Calculated properties

Formula & Symmetry & Method & Mean atomic volume [Å^3/atom] & observed \\
\hline
AlFe$_{4}$Co$_{3}$O$_{12}$ & R3c & r2SCAN+U & 9.3 & - \\
As$_{4}$S$_{4}$N$_{2}$H$_{6}$ & C2 & r2SCAN+D4 & 18.4 & - \\
BiBa$_{2}$SbO$_{6}$ & R$\bar{3}$ & DFT-PBE & 16.2 & volume 15.66 Å³/atom (diffraction) \\
Ba$_{2}$SeI$_{2}$ & R$\bar{3}$m & r2SCAN+rVV10 & 44.3 & - \\
AlZnF$_{5}$ & Immm & r2SCAN0 & 11.3 & - \\
Zr3TaNi2 & Fmm2 & DFT-PBE & 17.6 & - \\
ordered LiMg$_{0.5}$Zn$_{0.5}$ & F$\bar{4}$3m & DFT-PBE & 17.5 & - \\
Ni$_{2}$Cu$_{2}$NaTe$_{3}$ & P$\bar{6}$m2 & DFT (r2SCAN) & 20.8 & - \\
LaSb$_{2}$ & P4/nmm & DFT (r2SCAN) & 31.1 & - \\
Al$_{3}$Ni$_{2}$Li & P$\bar{3}$m1 & DFT (r2SCAN) & 12.1 & - \\
Cs2BaCaSb2 & Pccm & r2SCAN+rVV10 & 47.0 & - \\
Be$_{2}$CsF$_{5}$ & P31m & hybrid DFT (HSE06) & 15.8 & Be2CsF5 (P4132): volume 15.62 Å³/atom (diffraction) \\
Na$_{2}$MnSO$_{4}$F$_{2}$ & P2$_{1}$/m & DFT (r2SCAN) & 13.5 & - \\
CoNaPO$_{4}$ & Pnma & r2SCAN+U & 10.8 & CoNaPO4 (P21/c): volume 13.75 Å³/atom (150 K, diffraction) \\
MnPuH$_{8}$ & Fm$\bar{3}$m & DFT (r2SCAN) & 6.6 & - \\
Ba2LaNbO6 & C2/m & r2SCANh & 16.1 & volume 15.61 Å³/atom (300 K, diffraction) \\